First-principles data

ilmenite-type lithium niobate in R-3; HSE06@PBE; theoretical minimum direct energy gap: 5.894 eV [expt.: LiNbO3 (R3c): smallest direct gap 3.9 eV (single crystal, 298 K, direct transition)]
Hf3ZrO8 in P-42m; HSE06@PBE; theoretical minimum direct energy gap: 6.451 eV
monoclinic Mg2GeSnN4 in Pc, +1% biaxial strain parallel to (001); HSE06@PBE; theoretical minimum direct energy gap: 2.689 eV
hexagonal tungsten molybdenum sulfide W3MoS8 in P-6m2, -4.5% biaxial strain parallel to (0001); DFT (LDA); theoretical minimum direct energy gap: 1.851 eV [expt.: Mo0.25W0.75S2 (alloy, P63/mmc): band gap 2.27 eV (1 layer, 300 K, scanning tunnelling spectroscopy)]
Ga4P2AsSb in Cm; DFT-HSE06; theoretical minimum direct energy gap: 1.078 eV
orthorhombic magnesium cadmium fluoride MgCdF4 in Cmmm, +1.5% biaxial strain parallel to (010); DFT-HSE06; theoretical minimum direct energy gap: 6.534 eV
monoclinic lutetium scandium tantalum oxide LuScTa2O8 in P2, (001) in-plane biaxial strain of +1.6%, no out-of-plane cell relaxation; DFT-PBE; theoretical minimum direct energy gap: 4.004 eV
rhombohedral Sn4GeSeTe4 in R3m, same cell size and shape as Pb4GeSeTe4; rSCAN; theoretical minimum direct energy gap: 0.391 eV
rhombohedral barium strontium hafnium oxide BaSrHf2O6 in R3m; DFT-PBE; theoretical minimum direct energy gap: 3.831 eV
HfSeO, free-standing 2D crystal, +2% in-plane biaxial strain; DFT-PBEsol; theoretical minimum direct energy gap: 1.747 eV
tetragonal cesium tin lead iodide Cs2SnPbI6 in P4/mmm; GW (G₀W₀@PBE); theoretical minimum direct energy gap: 1.062 eV [expt.: Cs2SnPbI6 (alloy, Pnma): band gap 1.35 eV (film, optical absorption onset)]
SnSi2Ge3 in Imm2, +1.2% biaxial strain in the (001) plane; DFT-HSE06; theoretical minimum direct energy gap: 1.298 eV
monoclinic GeSi2 in Cm, at a pressure of 4 GPa; DFT-HSE06; theoretical minimum direct energy gap: 1.085 eV
WSeTe, sheet; LAK; theoretical minimum direct energy gap: 1.404 eV
monoclinic Cd4P6ICl in C2, (010) in-plane biaxial strain of +1.6%, no out-of-plane cell relaxation; GLLB-SC; theoretical minimum direct energy gap: 2.392 eV
MgZn3O4 in P3m1, +2.4% biaxial strain in the (0001) plane, other dimensions held; PBE0+D3(BJ); theoretical minimum direct energy gap: 3.426 eV [expt.: MgZn3O4 (alloy, P63mc): band gap 3.83 eV (film, optical absorption)]
Cd2SeTe in R3m; PBE0@PBE; theoretical minimum direct energy gap: 1.606 eV
hexagonal rubidium telluride in P63/mmc, same cell size and shape as K2Te; GW (G₀W₀@PBE); theoretical minimum direct energy gap: 3.457 eV
rhombohedral Zn2SnSiO6 in R3; DFT-PBE; theoretical minimum direct energy gap: 2.292 eV
NaH in Fm-3m, -1% biaxial strain in the (001) plane; DFT-HSE06; theoretical minimum direct energy gap: 5.799 eV
gallium phosphide, (001) in-plane biaxial strain of +2.4%, no out-of-plane cell relaxation; GW (G₀W₀@PBE); theoretical minimum direct energy gap: 1.918 eV [expt.: unstrained GaP (F-43m): smallest direct gap 2.9 eV (0 K)]
MgCd2SeTe2 in P3m1; GW (G₀W₀@PBE); theoretical minimum direct energy gap: 1.629 eV
monoclinic MgZn3S3Se in Pm; HSE06@PBE; theoretical minimum direct energy gap: 2.944 eV
SrGeO3 in R32, at 15 GPa; DFT-PBE; theoretical minimum direct energy gap: 2.102 eV [expt.: SrGeO3 (cubic perovskite, Pm-3m) at ambient pressure: smallest direct gap 3.5 eV]
corundum-type gallium oxide, ε_[11-20] = +1.2%, uniaxial; PBE+D3(BJ); theoretical minimum direct energy gap: 2.903 eV [expt.: unstrained Ga2O3 (α (corundum), R-3c): smallest direct gap 5.3 eV]
CdSn2SSe2 in P3m1, on the lattice of PbSn2SSe2; DFT (LDA) (remark: doubtful: the gap is so narrow that the bands may be crossed or inverted); theoretical minimum direct energy gap: 0.383 eV
orthorhombic strontium zirconium lead oxide Sr2ZrPbO6 in Pmm2; DFT (LDA); theoretical minimum direct energy gap: 1.453 eV
orthorhombic GaAl2P2As in Imm2; HSE06@PBE; theoretical minimum direct energy gap: 2.250 eV
trigonal GaAlBAs3 in P3m1, -0.8% biaxial strain parallel to (0001); DFT-PBE; theoretical minimum direct energy gap: 0.202 eV
InBN2 in P3m1; GW (G₀W₀@PBE); theoretical minimum direct energy gap: 1.293 eV
rhombohedral potassium sodium copper antimonide KNa4CuSb2 in R-3m; HSE03; theoretical minimum direct energy gap: 1.510 eV
tetragonal Zn2SeTe in P-4m2; DFT-HSE06; theoretical minimum direct energy gap: 1.581 eV [expt.: ZnSe0.5Te0.5 (alloy, F-43m): band gap 2.12 eV]